α-cristobalite germania (P4₁2₁2) by MACE-MPA-0+D3(BJ) (machine-learned potential) -> atomic volume 15 Å3/atom; vs experimental value: GeO2 (P42/mnm): volume 9.20 Å³/atom (diffraction)
Y₂Se₃S (P1) by r2SCAN+D3(BJ)-ATM -> theoretical bandgap energy 1.9 eV
ZnWO4 (P2/c), Ga substituting for W, 12.5% Ga by r2SCAN -> net magnetic moment of the simulation cell (spin only) 3 μB, largest local spin magnetic moment μ_spin 0.809 μB
Sc₅Sb₄Se(100) slab (Immm), 8.1 Å slab by PBEsol -> specific surface energy 1.1 J m-2
Sn₃Ta₂S₇Se₃ (Cm) by r2SCAN+D3(BJ) -> atomic volume 24 Å3/atom
Pt₄Rh₅Ir (P4/mmm) by PBEsol -> bulk modulus B0 303 GPa
SnNi₂Sb(112̄0) slab (P6̄m2), 5.9 Å slab by OFR2 -> work function φ 4.5 eV
GaPtGe (F4̄3m), Pt-site Au (AuPt), sublattice concentration 1/8 by BEEF-vdW -> density of states within about 0.4 eV of the Fermi energy 0.324 states/eV per atom
PtV₄MnC₂ (Immm) by HSE06 -> atomic volume 11 Å3/atom
HgGeS, (11-20) film, ~9 Å thick, outermost Ge replaced by Si by LDA -> theoretical lowest direct band-gap energy E_dir 0.859 eV
Sn₂Pb₂SeTe₃(100) slab (C2/m), 14.5 Å slab by LDA -> ionization potential (IP) 5.1 eV
Sb₂STe₂, Te-site Bi (BiTe) (site 1 of 4) in a sheet, sublattice concentration 1/8 by PBEsol -> work function φ 5.0 eV
Zn₂Ag₇Ca₃ (R3̄m) by r2SCAN -> atomic volume 21 Å3/atom
InHf₄C₂Sb(112̄0) slab (P6̄m2), 5.0 Å slab by r2SCAN+SOC -> density of states within about 0.2 eV of the Fermi energy 0.497 states/eV per atom
TaMo10 (C2/m), (100) surface, 5.6 Å film by PET-OMat-S (machine-learned potential) -> specific surface energy 3.1 J m-2
Yb₃Si₅ (P31m), Si-site Ge (GeSi) (3-fold site), sublattice concentration 1/15 by HSE06 (remark: doubtful: it includes the strain energy of another functional's geometry) -> substitution energy 0.1 eV
Zr₃Lu₄O₁₂ (P1) by HSE06 -> theoretical largest energy gap near the Fermi level 6.007 eV, theoretical HOMO-LUMO energy gap ΔEHL 6.007 eV
LaCO (C2/m), La-site Gd (GdLa), sublattice concentration 1/8 by PBEsol -> lattice parameter a 6.975 Å, b-axis lattice constant 3.939 Å, length of lattice vector c 7.222 Å, doped-site bond distance d_avg, averaged over the 4 nearest neighbours 2.316 Å, change in average atomic volume -1.856 %
V₂MgCl₆ (C2/m) by r2SCAN+D3(BJ) (remark: not the ground state) -> largest local spin magnetic moment μ_spin 2.621 μB
ScRbS₂, (11-20) film, ~10 Å thick, outermost Rb replaced by Cs by LDA -> theoretical lowest direct band-gap energy E_dir 1.518 eV
CuTlS (P4/nmm) by r2SCAN+rVV10 -> lattice parameter a 3.859 Å, length of lattice vector c 8.248 Å, density 8.113 g/cm³, average nearest-neighbour interatomic distance 2.616 Å, mean interlayer spacing ⟨d⟩ 8.248 Å; vs experimental value: a = 3.922, c = 8.123 Å (X-ray diffraction)
CuY₂Ca(110) slab (P4/mmm), 9.9 Å slab by PET-OMAD-S (machine-learned potential) -> specific surface energy 0.7 J m-2
AuPdPt₂Ba₆ (R3), neutral vacancy on the Ba sublattice (VBa) (site 2 of 2), 30-site supercell by PBEsol -> density of states within about 0.4 eV of the Fermi energy 0.612 states/eV per atom
CdNa₆Ge₂(010) slab (C2/m), 7.8 Å slab by PBEsol -> density of states within about 0.2 eV of the Fermi energy 0.408 states/eV per atom